Calculated properties

* GeC5 [P3m1], (11-20) surface, 8.3 Å film: r2SCAN electron affinity 4.41 eV
* In5GaAl4P10 [Pm]: PBE+D3(BJ) (remark: doubtful: it includes the strain energy of another functional's geometry) formation energy -0.33 eV/atom
* 3R-MoS2 [R3m], sheet, 3 layers: r2SCAN+D3(BJ) ⟨dNN⟩ 2.401 Å, thickness between the outermost atoms 15.44 Å, average layer-to-layer distance 6.164 Å
* rhombohedral calcium monosulfide [R-3m], biaxially strained by +1.2% in the (111) plane: HSE06@PBE calculated max. energy gap near EF 3.567 eV, calculated energy separation between the highest filled and lowest empty states 3.567 eV; vs lab value: unstrained CaS (Fm-3m): band gap 4.43 eV (roughly, an indirect gap between Γ and X, at an unstated temperature)
* GaAl3In2N6 [P3m1], Zn substituting for Ga, 1 in 4: PBE length of lattice vector a 3.278 Å, c-axis length 16.17 Å, mean distance between the dopant and its 4 nearest neighbours 2.054 Å, per-atom volume change ΔV/V0 -0.061 %
* Mg4Cd2SSe2Te3 [Cm]: PBE (remark: doubtful) directionally averaged hole effective mass (harmonic mean) 0.488 m0
* hexagonal Au1 Zn1 [P63/mmc], point defect V_Zn⁰, 32-site supercell, μ_Au at the Au-rich limit: WC (remark: doubtful: it includes the strain energy of another functional's geometry) E_form 1.02 eV
* hafnium indium carbide MAX phase (10-10), t_film = 5.8 Å: MACE-MPA-0 (machine-learned potential) surface energy 2.04 J/m^2
* tetragonal Ge1 O4 Si1 (100) [P-421m], t_film = 4.4 Å: PBE valence band maximum below the vacuum level 7.86 eV
* orthorhombic Ag1 Cu1 O1 [Cmme]: PBEsol (remark: doubtful: it relaxed to a cell whose proportions differ from the given one's by over 8%) energy of mixing ΔE_mix (reference states: Cu2O and Ag2O, both in space group Pn-3m) -28.21 meV per atom
* monoclinic Co1 Ni1 Si4 Zr2 [Pm]: PBEsol density of states within about 0.4 eV of the Fermi energy 0.402 states/eV per atom
* monoclinic C1 Ge3 Si3 Sn1 [Cm]: PET-OMAD-S (machine-learned potential) lowest Γ-point phonon frequency excluding acoustic modes (imaginary reported as negative) 81.75 cm^-1
* tungsten(IV) sulfide, point defect V_W⁰ in a sheet, 36-site supercell, μ_W at the W-rich limit: PET-OMat-S (machine-learned potential) E_form 5.78 eV
* triclinic Al1 As4 Ga5 Sb2 [P1]: r2SCAN D_calc 5.147 g/cm^3, ⟨dNN⟩ 2.485 Å, length of lattice vector a 7.132 Å, b-axis lattice constant 7.133 Å, c-axis length 7.133 Å, mean nearest-neighbour (NN) distance of aluminum for a coordination number of 4 2.520 Å
* hP12-WB2 [P63/mmc], C substituting for B (site 1 of 3), 1 in 32: PBEsol density of states within about 0.4 eV of the Fermi energy 0.283 states/eV per atom
* rhombohedral Cl1 Cu1 F1 H1 [R3m], freestanding sheet, 2-layer slab: PBE+D3(BJ) thickness between the outermost atoms 9.102 Å, average layer-to-layer distance 5.866 Å
* orthorhombic Al5 Cu1 [Cmmm]: PET-MAD-S 1.6 (machine-learned potential) bulk elastic modulus 98 GPa
* trigonal Al2 C2 Ti1 V3 [P3m1]: PBEsol (remark: without LO-TO splitting) highest-frequency Γ mode without LO–TO splitting 714 cm^-1
* Mg6SiGe2 [Immm]: PBE+D3(BJ) formation energy -0.24 eV/atom
* scheelite calcium wolframate (001), t_film = 8.6 Å: PET-OMAD-S (machine-learned potential) surface energy 0.49 J/m^2
* monoclinic Cd1 Hf4 Pt1 [C2/m]: PET-MAD-S 1.6 (machine-learned potential) (remark: without LO-TO splitting) highest-frequency Γ mode without LO–TO splitting 166 cm^-1
* monoclinic C5 Ta2 Zr3 [C2/m], point defect Ti_Zr (site 2 of 2), 1 in every 9 substituted: PET-MAD-S 1.6 (machine-learned potential) substitution energy 0.25 eV
* monoclinic Al2 Nb1 O8 Ta1 [Cm]: PBE (remark: doubtful: the cell and its end members may not have kept one structure) energy of mixing ΔE_mix (reference states: AlTaO4 and AlNbO4, both in space group Cmc21) 1.480 meV per atom
* B2 nickel monoaluminide (110), t_film = 6.0 Å: PBE calculated bandgap 0.00 eV; vs lab value: bulk NiAl (CsCl structure, Pm-3m): band gap 0 eV (metallic, no gap)
* tetragonal Cu1 O2 Sn1 [P4mm], freestanding sheet, thickness 1 layer: PBE+D3(BJ) cleavage energy Ecl 0.36 J/m^2
* orthorhombic Mo1 O9 W2 [Cmmm]: PET-MAD-S 1.6 (machine-learned potential) atomic volume 14.9 Å³/atom
* NbWSi4, (010) film, about 12 Å thick ({001} on the underlying tetragonal axes), with Al for the outermost Si: PBE density of states within about 0.2 eV of the Fermi energy 0.539 states/eV per atom
* orthorhombic nickel disulphide (001) [Pnma], t_film = 5.5 Å: WC (remark: doubtful: it includes the strain energy of another functional's geometry) surface energy 0.57 J/m^2
* orthorhombic N3 Sc1 Ti2 [Immm]: TPSS density of states within about 0.4 eV of the Fermi energy 0.353 states/eV per atom
* monoclinic S1 Se3 Sn2 [P21/m], freestanding sheet, 3-layer slab: PBEsol+D3(BJ) (remark: doubtful) electron effective mass 0.37 m0
* triclinic Ge1 Hf1 N4 O2 Si2 [P1]: MACE-MPA-0 (machine-learned potential) transverse acoustic velocity vT in polycrystalline form 2.790 km s⁻¹, Debye temperature from elastic wave velocities 387.7 K
* MoSiC2 [P3m1], neutral Mo vacancy (site 2 of 2), 32-atom cell: LDA density of states within about 0.4 eV of the Fermi energy 0.429 states/eV per atom